| Formula | Space group | System | Functional | Result | measured |
|---|---|---|---|---|---|
| LiTaF6 | P4_2/mcm | - | GGA-PBEsol | elastic Debye temperature 194.8 K | - |
| InB4PSb4 | I-4 | - | evGW0@r2SCAN | calculated band gap 1.23 eV | - |
| TaCr2InB4 | Pmmm | - | N12 | calculated band gap 0.00 eV | - |
| CoCuAl2 | I4/mmm | uniaxially strained by -1% along [110] | LAK | density of states within about 0.2 eV of the Fermi level 0.472 states/eV per atom | - |
| Mo6SnPb | Pm-3 | - | PET-OMAD-S (machine-learned potential) | lowest optical phonon at the zone centre (negative if imaginary) 96.47 cm⁻¹ | - |
| Cu4Co8Sn3Si | R-3m | at 2 GPa | GGA-PBEsol | spin polarisation near the Fermi level -3.43 %; largest spin moment on one atom 0.199 μB | - |
| TaV2C2 | Immm | - | HSE | density of states within about 0.2 eV of the Fermi level 0.302 states/eV per atom; shear modulus (Hill average) 135.4 GPa; Young's modulus (Hill average) 345.6 GPa; Poisson's ratio (Hill average) 0.276; longitudinal speed of sound in a polycrystal 6.933 km/s; transverse speed of sound in a polycrystal 3.855 km/s | - |
| MoIrCo6 | P4/mmm | - | PBEsol+DMFT | calculated band gap 0.00 eV | - |
| Mg4CdBeS6 | P2/m | - | MACE-MPA-0 (machine-learned potential) | bulk modulus 35 GPa | - |
| C14H8Se2 | P2_1/c | - | mBEEF | calculated band gap 2.62 eV | - |
| Li2MgCdBi2 | P-4m2 | - | r²SCAN | lowest optical phonon at the zone centre (negative if imaginary) 43.40 cm⁻¹ | - |
| Pb2NiO3F | P4/nmm | - | optB86b-vdW | net magnetic moment 0.03 μB/atom | - |
| Ca2Ni6GaC | R-3m | - | r²SCAN | volume 14.1 Å³/atom | - |
| rhombohedral LaGaO3 | R-3c | - | r²SCAN | formation energy -3.02 eV/atom | - |
| Ti4IrNi3 | R-3m | -1.6% biaxial strain in the (0001) plane | HSE03 | calculated band gap 0.00 eV | - |
| reidite (ZrSiO4) | - | - | r2SCAN0 | calculated band gap 7.20 eV | ZrSiO4 (I41/amd): band gap 7.1 eV (estimate from synchrotron-excited luminescence spectra) |